Computed values

With GFN1-xTB (tight binding), we obtain for body-centered cubic Nb (-1.5% biaxial strain parallel to (001)) a volume per atom of 18.8 Å³/atom. In experiments on unstrained Nb (Im-3m), the volume is 18.56 Å³/atom (diffraction).
With SevenNet-l3i5 (machine-learned potential), we obtain for Ir3Sn2S2 (R-3m) an isotropic shear modulus μ (Hill approximation) of 35.05 GPa, a Young's modulus (Voigt–Reuss–Hill average) of 94.92 GPa, a single-crystal elastic constant C11 of 170.9 GPa, a single-crystal elastic constant C12 of 101.7 GPa, a single-crystal elastic constant C13 of 71.03 GPa and a single-crystal elastic constant C33 of 153.8 GPa.